At the G0W0 with spin-orbit coupling level, cubic Ba3Au2Al2O5 (space group I213) shows a computed electronic band gap of 3.26 eV.
At the HSE level, orthorhombic GaO (space group Pbca) shows a computed electronic band gap of 3.11 eV.
According to r²SCAN, trigonal CuTi2BSe2 (space group P3m1) has a computed electronic band gap of 0.00 eV.
At the DD-r2SCANH with spin-orbit coupling level, rhombohedral RbNbO3 (space group R3m) shows a computed electronic band gap of 4.72 eV.
According to r2SCANh, rhombohedral Mg3Si5As6 (space group R3) has a computed electronic band gap of 1.99 eV.
According to HSE, rhombohedral ScSiSe3 (space group R-3) has a computed electronic band gap of 2.03 eV.
In experiments on CuGe2P3 (phase not stated), the band gap is 0.9 eV (298 K). According to r²SCAN, CuGe2P3 (space group Cc) has a computed electronic band gap of 0.18 eV.
At the HSE level, monoclinic CaAlGeN3 (space group Cc) shows a computed electronic band gap of 4.68 eV.
At the HSE level, orthorhombic Ag2HgCl4 (space group Cmmm) shows a computed electronic band gap of 2.21 eV.
At the G0W0 with spin-orbit coupling level, Cs3Bi2V3O12 (space group R3c) shows a computed electronic band gap of 4.84 eV.
At the HSE06+D3 level, rhombohedral PF3 (space group R-3) shows a computed electronic band gap of 6.99 eV.
At the HSE level, trigonal NiW2Se4Cl2 (space group P-3m1) shows a computed electronic band gap of 1.35 eV.
According to r2SCAN+rVV10, rhombohedral CaPb4Se5 (space group R-3m) has a computed electronic band gap of 0.88 eV.
At the HSE level, tetragonal NbPO2N2 (space group I41md) shows a computed electronic band gap of 2.34 eV.
According to HSE, tetragonal ZnMnS2 (space group P-4m2) has a computed electronic band gap of 3.60 eV.
According to HSE, trigonal CuSbTeSe (space group P3m1) has a computed electronic band gap of 1.05 eV.
According to r²SCAN, LaWB4 (space group Cmmm) has a computed electronic band gap of 0.00 eV.
According to HSE06+D3, orthorhombic GaOCl (space group Pca21) has a computed electronic band gap of 4.37 eV.
According to HSE, rhombohedral Au6SnGe3Si6P12 (space group R3m) has a computed electronic band gap of 0.50 eV.
According to r²SCAN, hexagonal KV6S8 (space group P-6) has a computed electronic band gap of 0.43 eV.
According to HSE, rhombohedral RbPbF3 (space group R3c) has a computed electronic band gap of 5.21 eV.
At the HSE level, rhombohedral Gd6WO12 (space group R-3) shows a computed electronic band gap of 4.40 eV.
At the r²SCAN level, Ga6N5 (space group P3m1) shows a computed electronic band gap of 0.00 eV.
As measured, HgBr2 (Cmc21) has a band gap of 3.3 eV. According to HSE, tetragonal HgBr2 (space group I4/mmm) has a computed electronic band gap of 2.97 eV.